DFT results

[MACE-MPA-0 (machine-learned potential)] ordered ZnSe0.5Te0.5 (No. 187): shear modulus (Hill average) = 8.58 GPa, Young's modulus (Hill average) = 24.59 GPa, elastic constant C11 = 73.60 GPa, elastic constant C12 = 58.53 GPa, elastic constant C13 = 45.71 GPa, elastic constant C33 = 116.2 GPa
[SevenNet-0 (machine-learned potential)] Nb2PbBaO6 (No. 123): shear modulus (Hill average) = 64.91 GPa, Young's modulus (Hill average) = 171.8 GPa, elastic constant C11 = 245.9 GPa, elastic constant C12 = 141.4 GPa, elastic constant C13 = 98.27 GPa, elastic constant C33 = 288.5 GPa
[DFT-PBEsol] ordered Cd0.5Zn0.5Se (No. 115): shear modulus (Hill average) = 20.93 GPa, Young's modulus (Hill average) = 56.12 GPa, elastic constant C11 = 91.78 GPa, elastic constant C12 = 32.48 GPa, elastic constant C13 = 50.66 GPa
[PET-OMAD-S (machine-learned potential)] AuSb4 (No. 15): shear modulus (Hill average) = 14.53 GPa, Young's modulus (Hill average) = 40.22 GPa, Poisson's ratio (Hill average) = 0.384, longitudinal speed of sound in a polycrystal = 2.994 km/s, transverse speed of sound in a polycrystal = 1.299 km/s, elastic Debye temperature = 146.7 K
[MACE-MPA-0+D3(BJ) (machine-learned potential)] LuGaO3 (No. 155): shear modulus (Hill average) = 73.59 GPa, Young's modulus (Hill average) = 195.0 GPa, elastic constant C11 = 306.4 GPa, elastic constant C12 = 152.0 GPa, elastic constant C13 = 126.5 GPa, elastic constant C33 = 257.4 GPa
[DFT-PBEsol] magnesium monoxide (No. 225): shear modulus (Hill average) = 125.3 GPa, Young's modulus (Hill average) = 297.2 GPa, transverse speed of sound in a polycrystal = 5.920 km/s, elastic Debye temperature = 921.9 K [lab value: shear modulus = 131 GPa, Young's modulus = 305 GPa (polycrystal, fully dense), transverse speed of sound = 6.039 km/s (rock salt, 293 K, Hill average of single-crystal constants, resonance), Debye temperature = 950 K (cubic, single crystal)]
[DFT-PBE] ordered InGa0.5Al0.5S3 (No. 187): shear modulus (Hill average) = 29.08 GPa, Young's modulus (Hill average) = 77.17 GPa, elastic constant C11 = 107.9 GPa, elastic constant C12 = 72.86 GPa, elastic constant C13 = 42.50 GPa
[DFT-PBEsol] Cu3Au-type Pb3Na: shear modulus (Hill average) = 13.35 GPa, Young's modulus (Hill average) = 35.91 GPa, elastic constant C11 = 50.69 GPa, elastic constant C12 = 32.72 GPa, elastic constant C44 = 17.40 GPa, Drude plasma energy (mean over directions) = 7.316 eV
[MACE-MPA-0 (machine-learned potential)] NbTi3O8 (Pmm2): shear modulus (Hill average) = 25.35 GPa, Young's modulus (Hill average) = 70.03 GPa, Poisson's ratio (Hill average) = 0.381, longitudinal speed of sound in a polycrystal = 6.883 km/s, transverse speed of sound in a polycrystal = 3.015 km/s, elastic Debye temperature = 386.1 K
[PET-OMat-S (machine-learned potential)] HgS (P63mc), started as P63mc (form 1): shear modulus (Hill average) = 16.35 GPa, Young's modulus (Hill average) = 44.07 GPa, elastic constant C11 = 71.27 GPa, elastic constant C12 = 40.62 GPa, elastic constant C13 = 31.76 GPa, elastic constant C33 = 82.61 GPa
[DFT-PBEsol] Ga2InSb3 (No. 156): shear modulus (Hill average) = 23.75 GPa, Young's modulus (Hill average) = 61.07 GPa, elastic constant C11 = 81.03 GPa, elastic constant C12 = 30.89 GPa, elastic constant C13 = 29.17 GPa, elastic constant C33 = 86.91 GPa
[PET-OMat-S (machine-learned potential)] MgMnSeTe (Pm): shear modulus (Hill average) = 29.51 GPa, Young's modulus (Hill average) = 75.09 GPa, Poisson's ratio (Hill average) = 0.272, longitudinal speed of sound in a polycrystal = 4.288 km/s, transverse speed of sound in a polycrystal = 2.399 km/s, elastic Debye temperature = 279.0 K